Volume, by material and method

C3H5N9O4 (P21/m)
- calculated, r²SCAN+rVV10: 9.17 Å³/atom
- experiment: 9.85 Å³/atom (296 K, diffraction)

C12H12Cl2CuN8O8 (C2/m)
- calculated, r²SCAN+rVV10: 9.98 Å³/atom
- experiment: 10.77 Å³/atom (296 K, diffraction)

NaP (P212121)
- calculated, r²SCAN: 21.25 Å³/atom
- calculated, HSE06: 21.35 Å³/atom
- calculated, GGA-PBEsol: 21.14 Å³/atom
- experiment: 21.60 Å³/atom (diffraction)

KTA (KTiO(AsO4))
- calculated, GGA-PBE: 15.14 Å³/atom
- calculated, HSE06: 14.62 Å³/atom
- calculated, LDA: 14 Å³/atom
- experiment: 14.43 Å³/atom (293 K, diffraction)